With MACE-MPA-0 (machine-learned potential), we obtain for Sr2ZrGeO6 (space group Fm-3m) (at 5 GPa) a cell volume per atom of 12.5 Å³ per atom.
Experimentally, BeO (P63mc) has an electronic permittivity of 3 (wurtzite). Calculations on wurtzite BeO (space group P63mc) with DFT (PBE) yield a minimum optical phonon frequency ω$_{min}$ at the Γ point (imaginary modes negative) of 327.3 1/cm and an average electronic part of the relative permittivity of 3.095.
In experiments on unstrained GaSe (γ, R3m), the highest zone-centre phonon is 307.4 cm⁻¹ (single crystal, 298 K, A1 mode, Raman scattering). With r2SCAN+D3(BJ), we obtain for gamma-gallium monoselenide (-1.2% biaxial strain in the (0001) plane) (remark: without LO-TO splitting) a highest optical phonon frequency at Γ of 319 1/cm.
Experiment gives CoFe (Pm-3m) at ambient pressure an ordered moment of 2.9 μB (for Fe, ordered alloy, neutron diffraction and magnetometer). Calculations on B2 CoFe (at 6 GPa) with DFT-LDA yield an electronic DOS in a window of about ±0.2 eV centered on the Fermi energy of 0.908 states/eV per atom, a spin polarisation near the Fermi level of -67.04 % and a largest on-site spin moment of 2.507 μ_B.
Calculations on monoclinic Sn$_2$GeSiO$_8$ (space group P2, No. 3) with WC yield a calculated band gap E$_g$ of 1.92 eV.
With DFT-LDA, we obtain for rhombohedral Mg$_3$Zn$_2$O$_5$ (space group R$\bar{3}$m, No. 166) (at 2 GPa) an electron effective mass m* of 0.32 m₀.
Calculations on monoclinic Al$_3$P$_2$As (space group Cc, No. 9) with DFT (PBEsol) (remark: doubtful) yield an electron effective mass m* of 0.32 m₀.
In experiments on SnS (Pnma), the volume is 24.54 Å³/atom (diffraction). Calculations on alpha-stannous sulfide with optB88-vdW yield a cell volume per atom of 25.9 Å³ per atom.
In experiments on Ca2N (R-3m) at ambient pressure, the volume is 24.02 Å³/atom (298 K, diffraction). With MS2, we obtain for rhombohedral calcium subnitride (Ca$_2$N) (space group R$\bar{3}$m, No. 166) (at 4.5 GPa) a cell volume per atom of 21.8 Å³ per atom.
Calculations on cubic Fe$_2$RuPb (space group Fm$\bar{3}$m, No. 225) with DFT (PBEsol) yield a net magnetic moment μ of 1.45 μB per atom.
When YAlO3 (Pnma) is measured, the bulk modulus is 192 GPa. Calculations on cubic perovskite yttrium monoaluminate (space group Pm$\bar{3}$m, No. 221) with DFT (PBEsol) yield a bulk elastic modulus of 216 GPa.
Calculations on PbGeSSe (space group Pm) (+2.4% biaxial strain in the (001) plane) with GLLB-SC yield a calculated minimum direct band gap of 1.551 eV.